Computed values

monoclinic Ga2AlBAs4 (Pm, no. 6), uniaxial [100] strain of +0.75%
functional: revPBE+D3(BJ)
theoretical smallest direct gap: 0.589 eV

monoclinic YSc4In3N8 (Pm, no. 6), +2% biaxial (001) strain at constant perpendicular cell length
functional: revPBE
hole mass (harmonic mean over directions): 0.540 m_e

cubic CuPt7 (Fm-3m, no. 225), uniaxial [110] strain of +0.5%
functional: PET-OMAD-S (machine-learned potential)
volume: 14.6 Å³/atom
experiment: unstrained CuPt7 (Fm-3m): volume 14.77 Å³/atom (diffraction)

orthorhombic ordered W0.5Mo0.5N (Pmc2_1, no. 26), under biaxial strain of +1.5% in the (100) plane
functional: r2SCAN
volume: 10.3 Å³/atom

monoclinic WCrB8 (C2/m, no. 12), under biaxial strain of +1.2% in the (001) plane
functional: PBE
longest distance from B to its first shell of neighbours: 2.312 Å
strain normal to the (001) plane: -0.500 %

cubic ordered Ge0.5Si0.5O2 (F-43m, no. 216)
functional: RPBE
remark: without LO-TO splitting
highest zone-center phonon: 1089 cm-1

rhombohedral Li2Cl3 (R-3c, no. 167), in the Ag2Cl3 lattice
functional: PBE+D3(BJ)
density of states within about 0.2 eV of the Fermi level: 1.408 states/eV per atom

orthorhombic ordered WS1.5Te0.5 (Pmn2_1, no. 31)
functional: PBE+D3(BJ)
volume: 19.2 Å³/atom

hexagonal Ca3Ag3As2P (P-62c, no. 190)
functional: PBEsol
density: 5.717 g/cm³
mean distance to the nearest neighbour: 2.753 Å
lattice constant a: 7.042 Å
lattice constant c: 8.448 Å

trigonal InGaAsSb (P3m1, no. 156)
functional: PBE
remark: doubtful
elastic constant C44: 21.12 GPa
Poisson's ratio (Hill average): 0.273
Vickers hardness (empirical estimate): 3.745 GPa
longitudinal speed of sound in a polycrystal: 3.869 km/s
transverse speed of sound in a polycrystal: 2.162 km/s
elastic Debye temperature: 231.1 K

hexagonal CdSiSe2 (P-6m2, no. 187), uniaxial ε_[0001] = -3%, ε_⊥ = 0
functional: PBEsol
remark: doubtful
density of states within about 0.2 eV of the Fermi level: 0.262 states/eV per atom

TaMo3 (Pm-3n)
functional: EAM (force field)
remark: without LO-TO splitting
highest zone-center phonon: 329 cm-1

body-centered cubic Nb
functional: r2SCAN
volume: 18.0 Å³/atom
experiment: volume 18.07 Å³/atom (diffraction)

monoclinic ordered Si1.5Ge0.5C (Cm, no. 8)
functional: vdW-DF-cx
density of states within about 0.4 eV of the Fermi level: 0.136 states/eV per atom

body-centered cubic Na
functional: r2SCAN
volume: 38.5 Å³/atom
experiment: volume 37.71 Å³/atom (5 K, diffraction)

MoSTe, sheet, -1% uniaxial strain along a shortest lattice vector
functional: PBE
energy relative to the unstrained cell: 1.123 meV/atom
uniaxial stress, positive in tension: -1.047 N/m